Simulation summary

## AlBNAs (space group P-6m2)
rVV10 results
remark: doubtful: it relaxed to a cell whose proportions differ from the given one's by over 8%
elastic constant C13: 1.52 GPa
elastic constant C33: 25.68 GPa
elastic constant C44: 6.24 GPa
Poisson's ratio (Hill average): 0.248

## trigonal ordered LiCl0.25I0.75 (space group #156)
DFT-LDA results
elastic constant C13: 11.89 GPa
elastic constant C33: 23.04 GPa
elastic constant C44: 7.99 GPa
Poisson's ratio (Hill average): 0.367

## tetragonal TiWC2 (space group #123)
GGA-PBE results
elastic constant C13: 113.7 GPa
elastic constant C33: 750.9 GPa
elastic constant C44: 184.2 GPa
Poisson's ratio (Hill average): 0.220
longitudinal speed of sound in a polycrystal: 7.665 km/s
transverse speed of sound in a polycrystal: 4.595 km/s

## tetragonal Al4Sb3Bi (space group #115)
GGA-PBE results
elastic constant C13: 34.04 GPa
elastic constant C33: 71.39 GPa
elastic constant C44: 34.22 GPa
Poisson's ratio (Hill average): 0.256
longitudinal speed of sound in a polycrystal: 4.264 km/s
transverse speed of sound in a polycrystal: 2.442 km/s

## rhombohedral In2CN (space group #166)
GGA-PBE results
elastic constant C13: 81.43 GPa
elastic constant C33: 248.1 GPa
elastic constant C44: 67.72 GPa
Poisson's ratio (Hill average): 0.278
longitudinal speed of sound in a polycrystal: 5.460 km/s
transverse speed of sound in a polycrystal: 3.027 km/s

## rhombohedral SrMgSeTe (space group #160)
revPBE+D3(BJ) results
elastic constant C13: 32.04 GPa
elastic constant C33: 80.75 GPa
elastic constant C44: 35.30 GPa

## tetragonal ScTaO4 (scandium tantalate) (space group #119)
GGA-PBEsol results
elastic constant C13: 123.9 GPa
elastic constant C33: 188.9 GPa
elastic constant C44: 32.50 GPa
Poisson's ratio (Hill average): 0.358
longitudinal speed of sound in a polycrystal: 6.408 km/s
transverse speed of sound in a polycrystal: 3.012 km/s

## trigonal Sn3PtS8 (space group #164), constrained to the Sn3PtSe8 lattice
rVV10 results
elastic constant C13: -0.39 GPa
elastic constant C33: 1.74 GPa
elastic constant C44: 6.38 GPa
Poisson's ratio (Hill average): 0.111

## rhombohedral InAlO3 (space group #161)
GGA-PBEsol results
elastic constant C13: 92.36 GPa
elastic constant C33: 250.9 GPa
elastic constant C44: 93.61 GPa
Poisson's ratio (Hill average): 0.263
longitudinal speed of sound in a polycrystal: 7.164 km/s
transverse speed of sound in a polycrystal: 4.061 km/s

## Al5P2As3 (space group R3m)
PBE+D3 results
elastic constant C13: 38.40 GPa
elastic constant C33: 151.3 GPa
elastic constant C44: 37.92 GPa

## trigonal CdBeSSe (space group #156)
GGA-PBE results
elastic constant C13: 37.15 GPa
elastic constant C33: 149.1 GPa
elastic constant C44: 22.89 GPa
Poisson's ratio (Hill average): 0.322
longitudinal speed of sound in a polycrystal: 4.405 km/s
transverse speed of sound in a polycrystal: 2.257 km/s

## trigonal CaTiO2Se (space group #156)
GGA-PBE results
elastic constant C13: 69.20 GPa
elastic constant C33: 163.3 GPa
elastic constant C44: 59.47 GPa
Poisson's ratio (Hill average): 0.331
longitudinal speed of sound in a polycrystal: 5.887 km/s
transverse speed of sound in a polycrystal: 2.961 km/s

## wurtzite GaP (space group P63mc)
GGA-PBEsol results
elastic constant C13: 35.41 GPa
elastic constant C33: 188.3 GPa
elastic constant C44: 42.62 GPa
Poisson's ratio (Hill average): 0.242
Vickers hardness (empirical estimate): 7.927 GPa
longitudinal speed of sound in a polycrystal: 6.088 km/s
experiment: GaP (F-43m): Poisson's ratio 0.31 (single crystal), Knoop hardness 8.34 GPa, longitudinal speed of sound 6.33 km/s

## Cd5BeS3Se3 (space group P3m1)
r²SCAN results
elastic constant C13: 42.51 GPa
elastic constant C33: 107.7 GPa
elastic constant C44: 14.58 GPa
Poisson's ratio (Hill average): 0.369
longitudinal speed of sound in a polycrystal: 4.016 km/s
transverse speed of sound in a polycrystal: 1.830 km/s

## rhombohedral B2NP (space group #160)
GGA-PBE results
elastic constant C13: 71.25 GPa
elastic constant C33: 599.7 GPa
elastic constant C44: 179.7 GPa

## hexagonal YGa2 (space group #191)
PW91 results
elastic constant C13: 37.82 GPa
elastic constant C33: 96.70 GPa
elastic constant C44: 52.17 GPa
Poisson's ratio (Hill average): 0.217
longitudinal speed of sound in a polycrystal: 4.906 km/s
transverse speed of sound in a polycrystal: 2.951 km/s